According to r2SCAN+rVV10, trigonal SnSr3Se2S2 (P3_1) has a shear modulus of 25 GPa and a Young's modulus of 62 GPa. According to r²SCAN, cubic ThSc7N8 (Fm-3m) has a shear modulus of 140 GPa and a Young's modulus of 341 GPa. At the r²SCAN level, hexagonal Hf6In3N4 (P-6m2) shows a shear modulus of 82 GPa and a Young's modulus of 209 GPa. At the r2SCAN+rVV10 level, tetragonal Pb2Ba3O3 (P4/nmm) shows a shear modulus of 23 GPa and a Young's modulus of 62 GPa. At the r2SCAN+rVV10 level, tetragonal AlCuPt2 (I4/mmm) shows a shear modulus of 84 GPa and a Young's modulus of 224 GPa. According to r²SCAN, hexagonal SnSr3O (P6_3/mmc) has a shear modulus of 36 GPa and a Young's modulus of 85 GPa. As measured, SrRuO3 (Pnma) has a shear modulus of 60.1 GPa (sound velocities) and a Young's modulus of 161 GPa (sound velocities). At the r²SCAN level, orthorhombic perovskite SRO shows a shear modulus of 78 GPa and a Young's modulus of 205 GPa. At the r²SCAN level, tetragonal AlMn8Si7N16 (I-4) shows a shear modulus of 98 GPa and a Young's modulus of 251 GPa. At the r²SCAN level, Ca2BeZn3P4 (P-3m1) shows a shear modulus of 53 GPa and a Young's modulus of 129 GPa. At the r2SCAN+rVV10 level, orthorhombic NiBaO2 (Pnma) shows a shear modulus of 31 GPa and a Young's modulus of 84 GPa. When NbO2 (tetragonal, I41/a) is measured, the shear modulus is 97.7 GPa (298 K, Hill average from single-crystal constants, ultrasonic pulse). At the r²SCAN level, NbO2 (P21/c) shows a shear modulus of 87 GPa and a Young's modulus of 232 GPa. At the r²SCAN level, ZrNbGa4 (C2/m) shows a shear modulus of 73 GPa and a Young's modulus of 182 GPa. According to r²SCAN, KVO3 (Pbcm) has a shear modulus of 11 GPa and a Young's modulus of 31 GPa. At the r2SCAN+rVV10 level, monoclinic UB2O6 (uranyl metaborate) (C2/c) shows a shear modulus of 36 GPa and a Young's modulus of 89 GPa. According to r²SCAN, triclinic Zn8RbCsSb2Te6O32 (P-1) has a shear modulus of 42 GPa and a Young's modulus of 110 GPa. At the r²SCAN level, trigonal PbTlTi2Hf4B10 (P3m1) shows a shear modulus of 127 GPa and a Young's modulus of 303 GPa. According to r²SCAN, monoclinic Ga3Rh4Nb (P2_1/m) has a shear modulus of 73 GPa and a Young's modulus of 197 GPa. According to r²SCAN, Li2NbF6 (P-31m) has a shear modulus of 32 GPa and a Young's modulus of 81 GPa. According to r2SCAN+U, rhombohedral VHfO3 (R-3) has a shear modulus of 72 GPa and a Young's modulus of 190 GPa. According to r2SCAN+rVV10, monoclinic CuKRbP (P2_1/m) has a shear modulus of 12 GPa and a Young's modulus of 31 GPa. At the r²SCAN level, orthorhombic In5TiHf (Cmmm) shows a shear modulus of 51 GPa and a Young's modulus of 125 GPa. At the r²SCAN level, InTi2N MAX phase shows a shear modulus of 97 GPa and a Young's modulus of 239 GPa. According to r²SCAN, monoclinic Zn14Mg9Cu2Te24 (Pm) has a shear modulus of 20 GPa and a Young's modulus of 52 GPa. According to PBEsol, cubic Al7Ru9 (Pm-3m) has a shear modulus of 114 GPa and a Young's modulus of 293 GPa. According to r²SCAN, monoclinic Ra2P2S6 (P2_1/c) has a shear modulus of 13 GPa and a Young's modulus of 32 GPa. According to r²SCAN, tetragonal Mg5O4Te (P-42_1m) has a shear modulus of 22 GPa and a Young's modulus of 52 GPa. According to r²SCAN, monoclinic RuSbAs (P2_1/c) has a shear modulus of 100 GPa and a Young's modulus of 242 GPa. At the r2SCAN+U level, triclinic VIrZr10O24 (P1) shows a shear modulus of 83 GPa and a Young's modulus of 218 GPa. At the r²SCAN level, tetragonal Au2HfNa (P4/nmm) shows a shear modulus of 19 GPa and a Young's modulus of 47 GPa. According to r²SCAN, orthorhombic Na2CaAl2SiO12P2 (Ibca) has a shear modulus of 94 GPa and a Young's modulus of 234 GPa. At the r2SCAN+U level, AlV2O4 (Pmma) shows a shear modulus of 95 GPa and a Young's modulus of 244 GPa. At the r²SCAN level, rhombohedral Sc7CuO12 (R-3) shows a shear modulus of 81 GPa and a Young's modulus of 210 GPa.